Calculated properties

monoclinic BiMn$_{7}$O$_{12}$ (Cm) / DFT (r2SCAN) / computed gap between occupied and unoccupied bands at the sampled k-points (may overestimate the band gap, reported as 0 below 0.1 eV) 0.00 eV
trigonal Hg$_{3}$SeTe$_{5}$Zn$_{3}$ (P3m1), biaxially strained by +0.5% in the (0001) plane / hybrid DFT (HSE06) / computed electronic band gap 0.54 eV
orthorhombic Pt$_{3}$Sn$_{2}$Zn$_{3}$ (Pmm2), biaxially strained by +1% in the (010) plane / PET-MAD-S 1.6 (machine-learned potential) / strain energy 1.265 meV/atom / average in-plane stress (σ$_{xx}$ + σ$_{yy}$)/2 (tensile > 0) 1.173 GPa
PbHfO2S (P4/mmm), at 3 GPa / DFT (PBE) / arithmetic mean of the Voigt and Reuss shear moduli 65.27 GPa / Young's modulus (Voigt–Reuss–Hill average) 167.9 GPa / C$_{11}$ 329.3 GPa / C$_{12}$ 110.6 GPa / C$_{13}$ 40.39 GPa
orthorhombic titanium(III) phosphate (Cmcm), biaxially strained by -1% in the (010) plane / DFT (r2SCAN) (remark: doubtful) / near-Fermi-level density of states (DOS, window half-width ≈ 0.4 eV) 0.203 states/eV per atom
LaCo2As2 (I4/mmm) / DFT-LDA / magnetization M 0.33 μ_B/atom; vs observed: net moment = 0.176 μB/atom (with 1.98 Co atoms per formula unit, at 10 K, from the magnetisation in a field, on a polycrystal)
SrZn2Sb2 (P-3m1), at 6 GPa / DFT (PBEsol) / lattice parameter along the a axis 4.341 Å / c 7.297 Å / density 6.439 g cm⁻³ / average nearest-neighbor distance ⟨d$_{NN}$⟩ 2.723 Å / shortest center-to-vertex distance in the Zn coordination polyhedron 2.612 Å / longest Zn–neighbour distance in the first coordination sphere 2.693 Å; vs observed: SrZn2Sb2 (P-3m1) at ambient pressure: a = 4.503, c = 7.721 Å (polycrystal)
orthorhombic AuITe$_{2}$ (Pmma) / SCAN (remark: doubtful) / near-Fermi-level density of states (DOS, window half-width ≈ 0.2 eV) 0.075 states/eV per atom
monoclinic GeSeSnTe (Pm), sheared by +5.4% between the [100] and [010] axes / HSE06@PBE / computed direct band gap 0.954 eV
orthorhombic BaI$_{3}$K (Pnma) / HSE06@PBE / computed direct band gap 4.801 eV
4H-SiC (P63mc), +1% biaxial strain in the (11-20) plane / DFT (PBE) / effective mass of electrons 0.36 m_0; vs observed: unstrained SiC (4H, P63mc): electron mass = 0.4 m_e (per valley with 3 valleys, used for Richardson constant on (0001))
spinel manganese dioxide, magnetic moments reversed on every other (001) plane / LDA+U (remark: doubtful: it includes the strain energy of another functional's geometry) / energy difference ΔE with respect to the ferromagnetically initialised state 47.28 meV per Mn atom
hexagonal GaIn$_{2}$Te$_{6}$Y (P$\bar{6}$m2) / MACE-MPA-0 (machine-learned potential) / formation energy from the elements -0.36 eV per atom
tetragonal Fe$_{3}$Ni$_{2}$ (P4/mmm) / DFT (PBE) / lattice parameter along the a axis 2.496 Å / c 18.29 Å / density 8.305 g cm⁻³ / average nearest-neighbor distance ⟨d$_{NN}$⟩ 2.496 Å / shortest center-to-vertex distance in the Ni coordination polyhedron 2.496 Å / longest Ni–neighbour distance in the first coordination sphere 2.523 Å
ordered GaSe$_{0.5}$S$_{0.5}$, 2D form, in-plane strain: +3%, biaxial / DFT (PBE) / ionization potential 5.87 eV
monoclinic barium bismuthate (C2/m), biaxially strained by +2.4% in the (010) plane / DFT (r2SCAN) / lattice parameter along the a axis 10.91 Å / lattice constant b 6.041 Å / c 6.363 Å / density 7.657 g cm⁻³ / average nearest-neighbor distance ⟨d$_{NN}$⟩ 2.288 Å / shortest center-to-vertex distance in the O coordination polyhedron 2.138 Å; vs observed: BaBiO3 (perovskite, C2/m): a = 4.354 Å (pseudo-cubic cell parameter of monoclinic crystal, powder x-ray diffraction, on the paper's own axes); unstrained BaBiO3 (orthorhombic): density = 7.88 g/cm³
rhombohedral CdGe$_{2}$HgSr$_{4}$ (R$\bar{3}$m), biaxially strained by -1% in the (11$\bar{2}$0) plane / DFT (PBE) / computed electronic band gap 0.00 eV
rhombohedral Al$_{2}$Cu$_{5}$Ni (R$\bar{3}$m) / DFT (PBEsol) / lattice parameter along the a axis 4.056 Å / c 19.92 Å / density 7.552 g cm⁻³ / average nearest-neighbor distance ⟨d$_{NN}$⟩ 2.468 Å / shortest center-to-vertex distance in the Ni coordination polyhedron 2.488 Å / longest Ni–neighbour distance in the first coordination sphere 2.500 Å
monoclinic CdGe$_{2}$O$_{7}$Sn (C2), biaxially strained by -1.6% in the (001) plane / HSE06@PBE / computed direct band gap 3.935 eV
tetragonal Hf$_{2}$N$_{5}$NbTi$_{2}$ (I4mm) / PET-OMat-S (machine-learned potential) (remark: without LO-TO splitting) / top zone-centre optical mode 616 cm⁻¹
Ru2NiAl3 (Cmmm), +1.5% biaxial strain in the (001) plane / DFT (PBEsol) / longest Ru–neighbour distance in the first coordination sphere 3.049 Å / strain component in the direction normal to (001) -1.062 %
orthorhombic HfN$_{3}$TiZr (Imm2), -1.6% uniaxial deformation along [100] / DFT (r2SCAN) / near-Fermi-level density of states (DOS, window half-width ≈ 0.2 eV) 0.386 states/eV per atom / strain energy 3.565 meV/atom / axial stress under uniaxial loading (tensile positive) -6.479 GPa
Gd2MnCoPb2 (P-4m2) / DFT (PBEsol) / density 10.30 g cm⁻³ / average nearest-neighbor distance ⟨d$_{NN}$⟩ 2.819 Å / lattice parameter along the a axis 4.448 Å / c 6.866 Å / average distance from the Gd site to its 10 nearest neighbors 3.151 Å
anatase-type zirconia / GW (G0W0@PBE) / computed direct band gap 5.890 eV; vs observed: ZrO2 (monoclinic, P21/c): smallest direct gap = 5.3 eV (electron energy loss spectroscopy)